When Y₂AlFeI₂ in Cm, monoclinic is calculated with LDA, the magnetic moment per atom is 0.09 Bohr magnetons per atom.

We ran r2SCAN on ScIr₂Co in C2/m, monoclinic and found that its magnetic moment per atom is 0.61 Bohr magnetons per atom.

When the (110) surface of rock-salt americium phosphide (11.9 Å slab) is calculated with r2SCAN, the magnetic moment per atom is 3.00 Bohr magnetons per atom.

We ran PBEsol on the (0001) surface of Fe₃Pt in R3̄m, rhombohedral (4.3 Å slab) and found that its magnetic moment per atom is 2.26 Bohr magnetons per atom.

When the (101) surface of Cr₅Al in P4/mmm, tetragonal (8.2 Å slab) is calculated with BLYP (remark: doubtful), the magnetic moment per atom is 0.99 Bohr magnetons per atom.

We ran HSE06 on the (100) surface of Fe₂Co₃Ni₂ in C2/m, monoclinic (11.5 Å slab) and found that its magnetic moment per atom is 1.93 Bohr magnetons per atom.

When the (101̄0) surface of C14 TiZn₂ (4.3 Å slab) is calculated with HSE06, the magnetic moment per atom is 0.61 Bohr magnetons per atom.

When FeSO₄ (ferrous sulphate) in Pmn2₁, orthorhombic is calculated with HISS (remark: not the ground state), the magnetic moment per atom is 0.67 Bohr magnetons per atom.

We ran r2SCAN+rVV10 on an atomically thin sheet of CrTe₂I in C2/m, monoclinic (2 layers thick) and found that its magnetic moment per atom is 0.75 Bohr magnetons per atom.

When the (110) surface of Cs2MnCl6 in Fm-3m (14.3 Å film) is calculated with HSE06, the magnetic moment per atom is 0.33 Bohr magnetons per atom.

We ran PBEsol on the (112̄0) surface of Mn₂Co₂SiGe in P6̄m2, hexagonal (4.0 Å slab) and found that its magnetic moment per atom is 1.19 Bohr magnetons per atom.

We ran r2SCAN on the (001) surface of SrRuPb₂O₆ in P2₁/c, monoclinic (8.3 Å slab) and found that its magnetic moment per atom is 0.10 Bohr magnetons per atom.

We ran TASK on V₂Pd₅ in C2/c, monoclinic and found that its magnetic moment per atom is 0.65 Bohr magnetons per atom.

When Ti₆Co₅Ir in Immm, orthorhombic is calculated with r2SCAN, the magnetic moment per atom is 0.45 Bohr magnetons per atom.

When a (112̄0)-cut slab of Ta₂Nb₂C₃ (thickness: approx. 8 Å, indexing: ordered cell, substitution: V for outermost Ta) is calculated with PBEsol, the magnetic moment per atom is 0.07 Bohr magnetons per atom.

We ran rMS-RPBEl on MoPO₄F in C2/c, monoclinic and found that its magnetic moment per atom is 0.29 Bohr magnetons per atom.

We ran HSE06 on the (010) surface of Sc₂FeC₂ in C2/m, monoclinic (9.2 Å slab) and found that its magnetic moment per atom is 0.59 Bohr magnetons per atom.

We ran r2SCAN on the (100) surface of Co2NiAg in I4/mmm (7.1 Å film) and found that its magnetic moment per atom is 1.17 Bohr magnetons per atom.

When the (101̄1) surface of SrMn₂F₆ in P3̄1m, trigonal (7.0 Å slab) is calculated with HSE06, the magnetic moment per atom is 1.11 Bohr magnetons per atom.

We ran HSE06 on the (100) surface of Fe3Al2 in Fdd2 (4.3 Å film) (remark: doubtful: the cell's symmetry or starting geometry may have kept it from a lower structure) and found that its magnetic moment per atom is 1.70 Bohr magnetons per atom.

When Cs₄RuO₄ in I4/m, tetragonal is calculated with PBEsol+SOC (remark: not the ground state), the magnetic moment per atom is 0.22 Bohr magnetons per atom.

When Sc₂VFeO₆ in P2₁/c, monoclinic is calculated with optB88-vdW, the magnetic moment per atom is 0.26 Bohr magnetons per atom.

We ran TM on the (001) surface of USb (uranium antimonide) in Fm3̄m, cubic (9.1 Å slab) and found that its magnetic moment per atom is 1.33 Bohr magnetons per atom.

When Sr2CoReO6 in P21/c is calculated with PBEsol (remark: not the ground state), the magnetic moment per atom is 0.20 Bohr magnetons per atom.

We ran r2SCAN+rVV10 on an atomically thin sheet of MnPt₂Se₆ in C2/m, monoclinic (2 layers thick) and found that its magnetic moment per atom is 0.33 Bohr magnetons per atom.

We ran HSE06 on Co₃PtAl₄ in R3, rhombohedral and found that its magnetic moment per atom is 0.62 Bohr magnetons per atom.

We ran r2SCAN on Mn₂Rh₃Sb in P3̄m1, trigonal and found that its magnetic moment per atom is 1.67 Bohr magnetons per atom.

We ran HSE06 on BaRuO₃ (barium ruthenate) in Imma, orthorhombic (remark: doubtful) and found that its magnetic moment per atom is 0.40 Bohr magnetons per atom. Experiment gives BaRuO3 (3C cubic perovskite, Pm-3m) a saturation moment per atom of 0.16 μB.

We ran r2SCAN on the (110) surface of Ba₂CaFeO₆ in Fm3̄m, cubic (5.8 Å slab) and found that its magnetic moment per atom is 0.23 Bohr magnetons per atom.

We ran r2SCAN on the (110) surface of WMn₂Si in Fm3̄m, cubic (4.1 Å slab) and found that its magnetic moment per atom is 1.00 Bohr magnetons per atom.

We ran HSE06 on the (100) surface of Sn₂MnTe₄ in C2/m, monoclinic (6.8 Å slab) and found that its magnetic moment per atom is 0.49 Bohr magnetons per atom.

When the (100) surface of CeRuSiH in P4/nmm, tetragonal (8.3 Å slab) is calculated with PBEsol, the magnetic moment per atom is 0.09 Bohr magnetons per atom.